DFT results

When Al2LaGe2 in #164 (-1.5% biaxial strain parallel to (0001)) is calculated with PET-MAD-S 1.6 (machine-learned potential), the volume is 22 Å³ per atom. When unstrained Al2LaGe2 (P-3m1) is measured, the volume is 22.43 Å³/atom (diffraction). We ran r²SCAN on Hf5TaCN5 in #156 and found that its density of states within about 0.4 eV of the Fermi level is 0.259 states/eV per atom. We ran PBEsol on Nb2O5 in P2/m and found that its energy relative to the Pmm2 structure is -25.28 meV/atom. We ran r²SCAN on ordered In0.25Al0.5Ga0.25As0.75Sb0.25 in #1 (P1 ordering, 58% unlike pairs) and found that its volume is 26 Å³ per atom. We ran Tersoff (force field) on ordered Si0.375Ge0.625 in #215 and found that its volume is 22 Å³ per atom. When Y2HfTiO7 in Cm is calculated with HSE03, the calculated band gap is 5.7 eV. We ran PBE on CdCl2 in #122 and found that its volume is 34 Å³ per atom. When CdCl2 (R-3m) is measured, the volume is 24.94 Å³/atom (diffraction). When SnSiGe2O8 in P-1 (-0.5% biaxial strain in the (001) plane) is calculated with r²SCAN, the hole mass (harmonic mean over directions) is 1.343 m_e, the energy relative to the unstrained cell is 0.817 meV/atom and the mean in-plane stress, positive in tension is -2.291 GPa. We ran PBE on Li2GeTeO6 in #146 (-1% biaxial strain parallel to (0001)) and found that its hole mass (harmonic mean over directions) is 1.987 m_e, its energy relative to the unstrained cell is 1.950 meV/atom and its mean in-plane stress, positive in tension is -2.797 GPa. We ran vdW-DF on GeSb2SeTe3 in #160 and found that its volume is 35 Å³ per atom. We ran PBE+D3(BJ) on SnAl2MgO6 in #164 and found that its formation energy is -2.5 eV per atom. When 1T-HfS2 in P-3m1 is calculated with GW (G₀W₀@PBE), the calculated smallest direct gap is 2.841 eV. We ran rev-vdW-DF2 on BaPbO2 in Pma2 (+1% uniaxial strain along [100]) and found that its lattice constant a is 5.294 Å, its lattice constant b is 5.576 Å, its lattice constant c is 5.439 Å, its density is 7.788 g/cm³, its mean distance to the nearest neighbour is 2.355 Å and its shortest distance from O to its first shell of neighbours is 2.246 Å. When Ge2Si in #156 is calculated with PBE, the lattice constant a is 3.994 Å, the lattice constant c is 9.785 Å, the density is 4.258 g/cm³ and the mean distance to the nearest neighbour is 2.433 Å. We ran PET-OMat-S+D3(BJ) (machine-learned potential) on ordered Cs0.5Na0.5PbBr3 in #123 and found that its lowest optical phonon at the zone centre (negative if imaginary) is 14.55 cm⁻¹. When W6Ta in #12 (-3.6% biaxial strain parallel to (001)) is calculated with r²SCAN, the volume is 15 Å³ per atom. When Cd6S3Se2Te in #156 (+1.5% biaxial strain parallel to (0001)) is calculated with HSE06, the calculated band gap is 0.8 eV. We ran PBE+D3(BJ) on ordered Mg0.5Zn0.5SnO2 in #129 (1 GPa) and found that its electron effective mass is 0.43 electron masses. We ran PBE on SnPb4S4Se in #160 (-1.6% biaxial strain parallel to (11-20)) and found that its energy relative to the unstrained cell is 4.509 meV/atom and its mean in-plane stress, positive in tension is -1.652 GPa. We ran optB86b-vdW on AlLi in #227 (in the LiIn lattice) (remark: without LO-TO splitting) and found that its highest zone-center phonon is 269 cm⁻¹. When ordered FeGe0.25Si0.75 in #146 (biaxially strained by +3% in the (0001) plane, cell otherwise fixed) is calculated with PBE (remark: doubtful: the gap is so narrow that the bands may be crossed or inverted), the calculated smallest direct gap is 0.153 eV. We ran r²SCAN on wurtzite SiC (hexagonal wurtzite as starting point) and found that its calculated band gap is 2.7 eV. Experiment gives it a band gap of 3.2 eV (2H). We ran PBEsol on tetragonal TiPbO3 in #99 (+1.6% biaxial strain parallel to (001)) and found that its lattice constant a is 3.937 Å, its lattice constant c is 4.047 Å, its density is 8.022 g/cm³, its mean distance to the nearest neighbour is 2.016 Å, its shortest distance from Pb to its first shell of neighbours is 2.530 Å and its longest distance from Pb to its first shell of neighbours is 2.812 Å. Measurements on unstrained TiPbO3 (perovskite, P4mm) find a density of 8.014 g/cm³ (from unit-cell volume). Measurements on unstrained TiPbO3 (tetragonal, P4mm) find a = 3.897, c = 4.144 Å. When Ni3Co3Fe2 in #115 (+0.75% biaxial strain parallel to (001)) is calculated with PBEsol, the density of states within about 0.2 eV of the Fermi level is 0.759 states/eV per atom, the spin polarisation near the Fermi level is -50.23 %, the largest spin moment on one atom is 2.698 μB, the energy relative to the unstrained cell is 0.882 meV/atom and the mean in-plane stress, positive in tension is 1.929 GPa.